At the HSE06 level, BaPdAlGa [R3m] shows a calculated energy band gap of 0.00 eV.

At the HSE06 level, LiAgAl2S4 [I-4] shows a calculated energy band gap of 3.90 eV.

According to PBEsol, La2Sc2AlN5 [R3m] has a D(E) averaged from about 0.2 eV below to about 0.2 eV above EF of 0.113 states/eV per atom.

According to r2SCAN, Mg3Hf2TiIr3Ga3 [Imm2] (biaxial ε∥ = +2.4%, (001) plane) has a strain-induced change in total energy of 6.523 meV per atom and a half-trace of the in-plane stress tensor (compression negative) of 2.844 GPa.

According to PBEsol+DMFT, L12 TiCo3 [Pm-3m] (biaxial ε∥ = +1.2%, (110) plane) has a calculated energy band gap of 0.00 eV.

At the PBEsol level, mercuric fluoride [Pnma] shows a V/N of 13.0 Å3/atom. As measured, HgF2 (Fm-3m) has a volume of 14.17 Å³/atom (diffraction).

According to HISS, Cu2CrS4 [I-42m] (at 4 GPa) has a calculated energy band gap of 1.42 eV.

At the r²SCAN-L level, Ba3ZnO [Pm-3m] shows a V/N of 32.3 Å3/atom.